Simulation summary

[r2SCAN+rVV10] Be3Eu3Si2As (space group P-6m2, no. 187): formation energy = -0.64 eV/atom
[DFT-r2SCAN] Mn4OF6 (space group P42/nmc, no. 137): magnetic moment = 0.00 μB/atom
[DFT-PBEsol] Tl5Sm3 (space group Cmcm, no. 63): density = 11.46 g/cm³, states at Fermi level = 0.55 per eV per atom
[DFT-r2SCAN] AgBa (space group Pnma, no. 62): volume = 36.1 Å³/atom [observed: volume 35.86 Å³/atom (diffraction)]
[DFT-r2SCAN] PdRbCs (space group Pnma, no. 62): formation energy = 0.07 eV/atom
[r2SCANh] CuLaSrH6 (space group Cm, no. 8): computed band gap = 0.85 eV
[DD-r2SCANH with spin-orbit coupling] SnSr3TeS7 (space group P63, no. 173): computed band gap = 4.02 eV
[DFT-r2SCAN] LaK2S4Cl (space group I-42d, no. 122): volume = 28.6 Å³/atom
[r2SCAN+rVV10] Hg7O6Cl2 (space group P-1, no. 2): volume = 18.2 Å³/atom
[DFT-PBE] MgLi2Cl4 (space group Imma, no. 74): formation energy = -1.88 eV/atom
[r2SCAN+rVV10] nickelic oxide (space group R-3, no. 148): magnetic moment = 0.00 μB/atom
[r2SCAN+rVV10] Mg3Na2C6Cl8 (space group P-3m1, no. 164): density = 2.22 g/cm³, energy above competing phases = 26 meV/atom, cohesive energy = 4.87 eV/atom